First-principles data

With HSE06 hybrid DFT, we obtain for Th3P4-type Np3As4 (I-43d) a mean density of states in a window of roughly ±0.4 eV centred on EF of 0.181 states/eV per atom, a spin polarisation near the Fermi level of 49.13 % and a maximum site-projected spin moment of 3.020 Bohr magnetons. When it is measured, the ordered moment is 1.7 μB (for Np, 0 K, Mössbauer spectroscopy).

Calculations on the As_S defect in Hf₂SSe₃ (P2/m, #10) (on 1 of 4 sublattice sites) with HSE06+D3(BJ) yield a theoretical largest Eg near the Fermi energy of 0.369 eV and a theoretical energy gap between occupied and unoccupied states of 0.000 eV. When undoped Hf2SSe3 (alloy, P-3m1) is measured, the band gap is 1.35 eV (300 K, optical absorption edge).

With mBEEF, we obtain for intermetallic CaZn₂GaAl (Imm2, #44) (remark: doubtful: it includes the strain energy of another functional's geometry) an E_form of -0.36 eV per atom.

Calculations on intermetallic V₃Pt₅ (Amm2, #38) with MACE-MPA-0 (machine-learned potential) yield an E_form of -0.48 eV per atom.